Simulation summary

Ta2Mn4GeSi (space group P4/mmm) | PET-OMat-S (machine-learned potential) | energy of formation: -0.27 eV per atom
TiAl5TaFe2 (space group Cm) | GGA-PBEsol | net moment: 0.12 μB per atom
Ga3BAs4 (space group Cm, No. 8) | LDA | calculated smallest direct gap: 0.403 eV
DyInSe2 (space group R-3m, No. 166) | HSE (remark: doubtful: the run may have ended in a false, metastable or unconverged electronic or spin state) | net moment: 1.21 μB per atom
SrO (space group Pm-3m), at 20 GPa | TASK | mean electron mass: 0.48 electron masses [measured: SrO (Fm-3m) at ambient pressure: electron mass = 0.77 m_e (polaron, Hall mobility)]
Na3LiS4 (space group Amm2) | GGA-PBEsol | lowest optical phonon at the zone centre (negative if imaginary): -42.60 cm⁻¹
wurtzstannite Cu2ZnSnSe4 | PET-OMat-S (machine-learned potential) | volume: 23.9 Å³ per atom [measured: Cu2ZnSnSe4 (I-42m): volume = 22.93 Å³/atom (diffraction)]
InAl5As3P3 (space group P3m1, No. 156), at 6 GPa | r2SCAN50 | calculated band gap: 3.16 eV